DFT results

Compound & Space group & System & observed & Theory & Remark & Result \\
\hline
intermetallic LiAg3(10-11) & P63/mmc, no. 194 & 10.1 Å film & - & DFT-PBEsol & - & density of states at the Fermi level 0.269 states/eV per atom \\
titanium tantalum niobium carbide (TiTa2NbC4) & R3m, no. 160 & - & - & DFT-r2SCAN & - & density of states within about 0.4 eV of the Fermi level 0.308 states/eV per atom \\
Al4AsSb3 & Cm & (010) surface, 10.7 Å film & - & DFT-PBEsol & - & electron affinity 4.5 eV \\
ordered Si0.5Ge0.5 & C2/m, no. 12 & - & Si0.5Ge0.5 (alloy, amorphous): optical gap = 1.43 eV (film, hydrogenated a-Si,Ge:H, about 50 at.% Ge, magnetron sputtered, Tauc plot) & DFT-r2SCAN & - & calculated widest gap near the Fermi level 0.667 eV; calculated gap between filled and empty levels 0.667 eV \\
Si2N2O & Cmc21 & - & formation enthalpy = -887.5 kJ/mol (sinoite, 298.15 K) & PBE+D3(BJ) & doubtful: it includes the strain energy of another functional's geometry & energy of formation -1.8 eV/atom \\
intermetallic RhCu5Al6 & Pmmm, no. 47 & neutral Rh_Cu (next to 8 Al, 5 Cu and 1 Rh), 24-atom cell, from the pure elements & - & PET-MAD-S 1.6 (machine-learned potential) & - & defect formation energy -2.1 eV \\
tantalum molybdenum selenide (TaMoSe4) & Cm, no. 8 & - & - & r2SCAN+rVV10 & - & density of states within about 0.4 eV of the Fermi level 0.502 states/eV per atom \\
CuPt-ordered In0.5Ga0.5As(11-20) & R3m, no. 160 & 6.2 Å film & - & DFT-PBEsol & - & mean distance to the nearest neighbour 2.501 Å; distance between the film's outermost nuclei 4.813 Å; shortest distance between two atoms 2.443 Å \\
Ti2VSnS4Se4 & - & 2D slab & - & DFT-PBEsol & - & work function 5.6 eV \\
cesium rubidium nickel chloride (CsRbNi2Cl6) & P-6m2, no. 187 & - & - & DFT (LDA) & - & net moment 0.4 μB/atom \\
SnGeSi4 & Imm2 & - & - & GLLB-SC & - & mean electron mass 0.29 m_e \\
platinum palladium antimonide (Pt3PdSb8) & R-3, no. 148 & - & - & revTPSS & doubtful: it includes the strain energy of another functional's geometry & energy of formation -0.4 eV/atom \\
YScP2O8 & I-4m2, no. 119 & - & - & SevenNet-0 (machine-learned potential) & - & shear modulus (Hill average) 60.49 GPa; Young's modulus (Hill average) 158.4 GPa; highest zone-centre vibration of the computed cell 1054 cm⁻¹; Poisson's ratio (Hill average) 0.309; longitudinal speed of sound in a polycrystal 7.525 km/s; transverse speed of sound in a polycrystal 3.957 km/s \\
zirconium tungsten telluride (ZrWTe8) & P422, no. 89 & - & - & DFT-PBE & - & density of states within about 0.2 eV of the Fermi level 0.279 states/eV per atom \\
MgZn3S2Se2 & P3m1, no. 156 & neutral V_S (next to 3 Mg and 1 Zn), 32-atom cell, from the pure elements & - & SCAN & doubtful: it includes the strain energy of another functional's geometry & defect formation energy 4.5 eV \\
ordered Cd0.5Zn0.5O(11-20) & P3m1, no. 156 & 5.2 Å film & - & DFT-PBEsol & - & ionization energy 5.9 eV \\
LaSc2RuO6 & R3 & Ge substituting for Ru, 1 in 4 & - & DFT-PBEsol & - & net spin moment of the cell 2 μB; largest spin moment on one atom 0.401 μB \\
hafnium titanium carbide (Hf2TiC3) & I4/mmm, no. 139 & neutral H_i, 30-atom cell, from the pure elements & - & PET-OMAD-S (machine-learned potential) & - & defect formation energy 0.3 eV \\
TaSnS3Se & Pm, no. 6 & 2D slab, 1 layer & - & r2SCAN+rVV10 & - & calculated band gap 0.0 eV \\
yttrium niobium oxide (YNbO4) & P2/c, no. 13 & - & YNbO4 (monoclinic fergusonite, C2/c): band gap = 4.55 eV (powder, UV-vis diffuse reflectance) & PW91 & - & calculated smallest direct gap 3.691 eV \\
GeBiSbTe4 & R3m, no. 160 & 2D slab, 2 layers & - & r2SCAN+rVV10 & - & cleavage energy 0.3 J/m2 \\
CsCl-type LuAu & - & - & - & DFT-PBE & - & density of states within about 0.4 eV of the Fermi level 0.535 states/eV per atom \\
ordered CdS0.5Se0.5 & P3m1, no. 156 & As_Se, 1 in 9 & - & DFT-PBE & doubtful: it includes the strain energy of another functional's geometry & substitution energy 2.1 eV \\
HfZrP2ICl & - & 2D slab & - & WC & - & ionization energy 5.6 eV \\
intermetallic ZrRuV & P-62m, no. 189 & - & - & PET-MAD-S 1.6 (machine-learned potential) & - & bulk modulus 146 GPa \\
orthorhombic MnCoSi(010) & Pnma, no. 62 & 5.4 Å film & - & DFT (LDA) & - & work function 4.7 eV \\
KLiTaNbO6 & F-43m, no. 216 & - & - & DFT-PBE & doubtful: it includes the strain energy of another functional's geometry & energy of mixing from K2TaNbO6 and Li2TaNbO6 in the Fm-3m structure 4.336 meV/atom \\
WC-type NbN(11-20) & P-6m2, no. 187 & 7.3 Å film & - & r2SCAN+SOC & - & density of states within about 0.2 eV of the Fermi level 0.523 states/eV per atom \\
Tl3NSeS2 & Cm, no. 8 & - & - & DFT-r2SCAN & doubtful: it includes the strain energy of another functional's geometry & energy of mixing from Tl3NSe3 and Tl3NS3 in the R3m structure -3.263 meV/atom \\
RuGeO4 & Cmmm, no. 65 & - & - & DFT-r2SCAN & - & density of states within about 0.2 eV of the Fermi level 0.450 states/eV per atom \\
Ti3Sn & Cmcm & (001) surface, 7.0 Å film & - & DFT-PBEsol & - & work function 4.3 eV \\
osmium ruthenium phosphide (OsRuP4) & P21/c, no. 14 & - & - & DFT-PBEsol & - & hole mass (harmonic mean over directions) 0.377 m_e; shear modulus (Hill average) 155.8 GPa; Young's modulus (Hill average) 377.3 GPa; highest zone-centre vibration of the computed cell 525.7 cm⁻¹; energy of mixing from RuP2 and OsP2 in the Pnnm structure -1.781 meV/atom; Poisson's ratio (Hill average) 0.211 \\